DFT results

- fluorite-type lutetium dihydride (Fm-3m, No. 225): DFT-PBEsol cell volume per atom 10.2 Å3/atom [experiment: volume 10.62 Å³/atom (diffraction)]
- Ge2SnTiO6 (P4/mmm, No. 123): DFT-PBE effective mass of electrons 0.29 m_0
- GdMn8Fe4 (I4/mmm, No. 139): PBE+U cell volume per atom 12.7 Å3/atom
- LiHg3 (P63/mmc, No. 194), +2.4% (0001) biaxial strain: DFT-r2SCAN electronic density of states near the Fermi level (within about 0.2 eV) 0.285 states/eV per atom
- ZrTiN2 (P4/mmm), +3% uniaxial strain along [001]: DFT-r2SCAN cell volume per atom 11.2 Å3/atom
- wurtzite gallium antimonide: BLYP (remark: without LO-TO splitting) ω_max(Γ) 196 cm⁻¹ [experiment: GaSb (F-43m): highest zone-centre phonon 226 cm⁻¹ (by Raman scattering, on a bulk sample)]
- BaHfInSn2 (Cmmm, No. 65): DFT-PBEsol (remark: doubtful: it includes the strain energy of another functional's geometry) enthalpy of formation -0.30 eV atom⁻¹
- ZrO2 (P42/nmc), -0.8% uniaxial strain along [100]: DFT-PBEsol total (electronic + ionic) dielectric constant 50.0 [experiment: unstrained ZrO2 (tetragonal, P42/nmc): static permittivity 26 (ceramic, 298 K, at 100 kHz)]
- HgZn2Sn3P6 (P-4m2, No. 115), +2% biaxial strain in (110), no Poisson relaxation: DFT-PBE average nearest-neighbor distance 2.514 Å, shortest Zn nearest-neighbour distance 2.441 Å, maximum first-shell bond length around zinc 2.442 Å
- KAlZr2O6 (Amm2, No. 38): DFT (LDA) (remark: doubtful: it includes the strain energy of another functional's geometry) enthalpy of formation -3.13 eV atom⁻¹
- GaAl5Sb3As3 (P3m1, No. 156): DFT-HSE06 calculated bandgap energy 0.72 eV
- MoO2Se (P4/mmm, No. 123), at p = 15 GPa: revTPSS (remark: doubtful) electronic density of states near the Fermi level (within about 0.2 eV) 0.144 states/eV per atom
- GeS (germanium monosulfide) (R3m, No. 160), ε_[0001] = -2%, uniaxial: DFT-PBE energy difference ΔE with respect to the unstrained lattice 0.708 meV/atom, tension-positive uniaxial stress -0.559 GPa
- huntite-type LaFe3B4O12, +1.5% biaxial strain in (0001), no Poisson relaxation: DFT-r2SCAN (remark: not the ground state) highest spin magnetic moment among all atomic sites 4.191 μ_B, energy difference ΔE with respect to the unstrained lattice 6.429 meV/atom, mean in-plane stress (negative in compression) 7.048 GPa
- C11b NbSi2 (I4/mmm): DFT-PBEsol bulk modulus K 184 GPa [experiment: NbSi2 (P6222): bulk modulus 191.5 GPa (single crystal, resonant ultrasound spectroscopy)]
- TiO2 (titanium dioxide) (P42/nmc, No. 137): PET-OMAD-S (machine-learned potential) softest optical mode frequency at q = 0 (negative if unstable) -94.70 cm⁻¹
- RuPtGeSi (P21, No. 4): DFT-PBEsol cell volume per atom 14.9 Å3/atom
- alpha-MoO3 (Pnma): DFT (LDA) enthalpy of formation -2.08 eV atom⁻¹ [experiment: formation enthalpy -180.3 kcal/mol, or -1.955 eV/atom (orthorhombic MoO3 type, 298 K)]
- Sn2FeTaO6 (P4/mmm, No. 123): DFT-PBEsol density 7.723 g cm⁻³, average nearest-neighbor distance 2.091 Å, a-axis length 3.938 Å, lattice parameter c 7.906 Å, average distance from the Sn site to its 12 nearest neighbors 2.799 Å
- tetragonal strontium hafnate, uniaxial [100] strain of +2.25%, laterally clamped: DFT-PBE average nearest-neighbor distance 2.206 Å, shortest Sr nearest-neighbour distance 2.665 Å, maximum first-shell bond length around strontium 2.954 Å
- Bi2SeTe2, freestanding sheet: DFT-PBEsol average nearest-neighbor distance 3.001 Å, thickness between the outermost atoms 7.371 Å, a-axis length 4.265 Å, average distance from the Bi site to its 6 nearest neighbors 3.082 Å
- Ti3GeO8 (Cmmm, No. 65): DFT-PBEsol (remark: without LO-TO splitting) ω_max(Γ) 796 cm⁻¹
- SiIn (Fm-3m): DFT-PBE electronic density of states near the Fermi level (within about 0.2 eV) 0.508 states/eV per atom, avg. Fermi velocity v_F 11.97 10⁵ m/s, energy relative to the I-4m2 phase 6.82 meV/atom
- Pb2SSe (R-3m): DFT-PBE cell volume per atom 28.4 Å3/atom
- ZrGeSb (P4/nmm, No. 129), sheared by +1.5% between the [100] and [001] axes: DFT-PBEsol average nearest-neighbor distance 2.812 Å, shortest Zr nearest-neighbour distance 2.842 Å, maximum first-shell bond length around zirconium 3.099 Å
- Si2GeO6 (C2, No. 5), ε_[100] = +1.5%, uniaxial: DFT-PBE effective mass of electrons 0.54 m_0
- AlPt2 (I4/mmm, No. 139): PBE+SOC electronic density of states near the Fermi level (within about 0.2 eV) 0.382 states/eV per atom
- NaPb (Pm-3m, No. 221): optB88-vdW cell volume per atom 28.9 Å3/atom [experiment: NaPb (I41/acd): volume 31.04 Å³/atom (diffraction)]
- GaInO3 (R32), -0.75% uniaxial strain along [0001]: DFT-r2SCAN cell volume per atom 11.2 Å3/atom [experiment: unstrained GaInO3 (P63/mmc): volume 11.42 Å³/atom (diffraction)]
- Ti2Ta3Nb3C4 (P3m1, No. 156): SCAN (remark: doubtful) electronic density of states near the Fermi level (within about 0.4 eV) 0.516 states/eV per atom
- ferroelectric lithium tantalate, +0.75% (0001) biaxial strain: PET-MAD-S 1.6+D3(BJ) (machine-learned potential) (remark: without LO-TO splitting) ω_max(Γ) 911 cm⁻¹
- Cs2Sr2Cl3Br3 (P-4m2): HSE06@PBE calculated bandgap energy 5.79 eV